At the LDA level, a sheet of alpha-GeSe (space group Pnma) (1 layer) shows an ionization energy of 4.8 eV. Experimentally, GeSe (orthorhombic (GeS-type, Pnma)) has an ionisation energy of 5.47 eV (photoemission).

According to GGA-PBEsol, silicon at the germanium position (SiGe) (4-fold site) in LaIrGe3 (space group No. 107) (dopant: Si, 6.67%) has a density of states within about 0.4 eV of the Fermi level of 0.306 states/eV per atom.

According to PET-OMAD-S (machine-learned potential), LaH3 (space group Fm-3m) has a formation energy of -0.1 eV/atom.

At the LDA level, a (11-20)-oriented PbCdSSe surface (space group No. 160) (film thickness 8.1 Å) shows an ionization energy of 5.0 eV.

According to vdW-DF-C09, arsenic at the sulfur position (AsS) in Mg4SSe3 (space group No. 6) (site fraction 1/4) has a net spin moment of the cell of 1 μB and a largest spin moment on one atom of 0.598 μB.

At the GGA-PBEsol level, SnCSi4 (space group P1) shows a formation energy of 0.2 eV/atom.

At the r²SCAN+rVV10 level, a two-dimensional crystal of WMoSe4 (space group No. 12) (1L) shows an electron affinity of 3.9 eV.

According to HSE06@PBE, a (110)-oriented tetragonal lithium metaborate surface (film thickness 6.0 Å) has an electron affinity of 0.9 eV.

At the r²SCAN level, the (100) surface of ZrGa3 (space group I4/mmm) (3.9 Å film) (remark: doubtful) shows a density of states within about 0.2 eV of the Fermi level of 0.541 states/eV per atom.

At the GGA-PBE level, a (001)-oriented scheelite-type lutetium orthovanadate surface (space group No. 88) (film thickness 11.0 Å) shows an ionization energy of 7.3 eV.

At the GGA-PBE level, the (100) surface of NaMnP (space group P4/nmm) (9.4 Å film) shows a density of states within about 0.2 eV of the Fermi level of 0.534 states/eV per atom, a spin polarisation near the Fermi level of -31.53 % and a largest spin moment on one atom of 2.846 μB.

At the GGA-PBE level, neutral lithium in an interstitial position (Li_i) in M'-yttrium tantalate (24-atom supercell, elemental reference states) shows a formation energy of 1.0 eV.

At the WC level, a (110)-oriented TaNb3 surface (space group No. 225) (film thickness 6.9 Å) shows a density of states within about 0.2 eV of the Fermi level of 1.331 states/eV per atom.

At the GGA-PBE level, InSe (space group Pnnm) (remark: doubtful) shows a calculated widest gap near the Fermi level of 0.430 eV and a calculated gap between filled and empty levels of 0.430 eV. Measurements on InSe (phase not stated) find a band gap of 1.26 eV (direct).

According to PET-MAD-S 1.6 (machine-learned potential), 1T-iridium ditelluride has a formation energy of -0.3 eV/atom.

According to r²SCAN, the (11-20) surface of Ge2SiC (space group R3m) (8.8 Å film) has a work function of 4.6 eV.